Computed values

At the r²SCAN level, LiMgIr4Sn4 (Pmm2) shows an electronic DOS in a window of about ±0.2 eV centered on the Fermi energy of 0.395 states/eV per atom.
According to HSEsol, HgInPSe (R3m) has a calculated bandgap of 0.49 eV.
According to SevenNet-0 (machine-learned potential), ErScP2O8 (I-4m2) has a formation energy from the elements of -3.01 eV per atom.
At the HISS level, Li7Cu (Cmmm) (applied [010]–[100] shear of +4.5%) shows an electronic DOS in a window of about ±0.2 eV centered on the Fermi energy of 0.362 states/eV per atom, an energy relative to the unstrained structure of 1.411 meV per atom and a tangential stress of 0.506 GPa.
According to r²SCAN+D3(BJ), C7H8N4Se (P21) has a density of 1.828 g/cm^3, a nearest-neighbor distance averaged over all atoms of 1.197 Å, a lattice parameter b of 5.500 Å, a unit-cell parameter c of 17.34 Å, a ∠(a, c) of the conventional cell of 91.38 ° and a mean distance between the Se site and its first-shell neighbors of 1.829 Å.
According to PBEsol, Mo16AgAu (C2/m) (uniaxial strain ∥ [100]: +0.8%) has a calculated bandgap of 0.00 eV.
At the PBEsol level, Ga4AlP2As3 (Imm2) (biaxially strained by +2.4% in the (010) plane, cell otherwise fixed) shows a strong optical absorption onset E_onset at 10 μm⁻¹ of 1.899 eV, a reflectance at 589 nm of 39.35 %, a refractive index at a wavelength of 589 nm of 4.255, a refractive index at a wavelength of 193 nm of 1.089 and a 193 nm extinction coefficient of 2.547.
At the HSE06+D3(BJ) level, C28H16N2 (C2/c) (under 3 GPa pressure) shows a cell volume per atom of 8.6 A^3/atom. When C28H16N2 (C2/c) at ambient pressure is measured, the volume is 10.38 Å³/atom (190 K, diffraction).
According to r²SCAN, CoIn2 (Fddd) (uniaxial strain ∥ [001]: +1.5%) has an energy relative to the unstrained structure of 1.770 meV per atom and an applied uniaxial stress (σ > 0 for tension) of 2.163 GPa.
At the r²SCAN level, Sr4MgZn3Ge4 (C2/c) shows a formation energy from the elements of -0.60 eV per atom.
According to HLE17, Ba3MgTa2O9 (P-3m1) has an electron band mass of 0.92 mₑ.
At the HSE06 level, Hg3Zn3SSe5 (P3m1) (at the lattice parameters of Hg3Cd3SSe5) shows a calculated Eg^dir of 0.447 eV.